Computed values

According to PBEsol+D3, trigonal CaCd2As2 (P-3m1) has a computed Eg^dir of 0.437 eV. In experiments on MgZnO2 (alloy, P63mc), the band gap is 4.5 eV (film). According to r2SCAN meta-GGA, monoclinic MgZnO2 (Cm) has a computed Eg^dir of 2.368 eV. According to r2SCAN meta-GGA, hexagonal TaC (tantalum(IV) carbide) (P6_3/mmc) has a DOS near EF (about ±0.2 eV) of 0.399 states/eV per atom and an average electron speed at the Fermi level of 6.570 10⁵ m/s. At the GGA-PBE level, hexagonal lithium iodide shows a lowest Γ-point phonon frequency excluding acoustic modes (imaginary reported as negative) of 27.05 cm^-1. At the PET-OMAD-S (machine-learned potential) level, hexagonal YCr6Ge6 (P6/mmm) (uniaxial strain ε = +1% along [0001]) shows a cell volume per atom of 14.0 A^3/atom. At the GGA-PBE level, HfGeO4 (Cmmm) (on the lattice of HfSiO4) shows a reciprocal of the direction-averaged inverse hole effective mass of 1.637 mₑ. At the GGA-PBE level, CdZn3S4 (P3m1) shows a reciprocal of the direction-averaged inverse hole effective mass of 0.494 mₑ. According to GGA-PBEsol, rhombohedral CdPtAs2 (R3m) has a DOS near EF (about ±0.2 eV) of 0.535 states/eV per atom and an average electron speed at the Fermi level of 5.937 10⁵ m/s. At the GGA-PBE level, orthorhombic Zn3SO2 (Cmc2_1) shows a lattice constant a of 10.44 Å, a cell parameter along the b axis of 5.970 Å, a unit-cell edge length c of 5.619 Å, a mass per unit volume of 4.936 g/cm³, a ⟨dNN⟩ of 2.071 Å and a shortest center-to-vertex distance in the Zn coordination polyhedron of 2.017 Å. At the GGA-PBE level, GaAlO3 (P21) (-0.75% uniaxial strain along [100]) (remark: doubtful) shows a reciprocal of the direction-averaged inverse hole effective mass of 3.617 mₑ. According to AM05, SnGe3Te4 (Cm) (-1.5% biaxial strain in the (001) plane) (remark: doubtful: this method may have relaxed the cell to another structure than the given one) has an E_strained − E_unstrained of 1.409 meV per atom and an average of the two in-plane principal stresses (tension taken as positive) of -0.354 GPa. According to r2SCAN meta-GGA, elpasolite caesium silver antimony chloride has a reciprocal of the direction-averaged inverse hole effective mass of 0.406 mₑ. At the GFN1-xTB (tight binding) level, trigonal Al3P2As (P3m1) (+2.25% (10-10) biaxial strain, out-of-plane dimension fixed) (remark: without LO-TO splitting) shows a maximum zone-center phonon frequency (no LO-TO splitting) of 381 cm^-1. At the GGA-PBEsol level, hexagonal TaMo2C3 (P-6m2) shows a DOS near EF (about ±0.4 eV) of 0.402 states/eV per atom. At the r2SCAN meta-GGA level, PbSrTi2O6 (Fm-3m) (remark: doubtful) shows an average electron effective mass of 0.65 mₑ. According to r2SCAN meta-GGA, K2CoSe2 (Ibam) (no spin) has a DOS near EF (about ±0.4 eV) of 0.806 states/eV per atom.